Calculated properties

We ran r2SCAN on CaIr2P2 (P3221) and found that its theoretical band gap is 0.47 eV.

When strontium orthostannate (No. 138) is calculated with r2SCAN+rVV10, the theoretical band gap is 3.67 eV. When Sr2SnO4 (Cmce) is measured, the optical gap is 4.6 eV (roughly, at an unstated temperature, by optical absorption).

We ran GW (G0W0 from HSE06) on Ba2AgInO4 (No. 123) (start: HSE06) and found that its theoretical band gap is 3.37 eV.

We ran G0W0 with spin-orbit coupling on Sr8Sb5I (No. 82) and found that its theoretical band gap is 2.05 eV.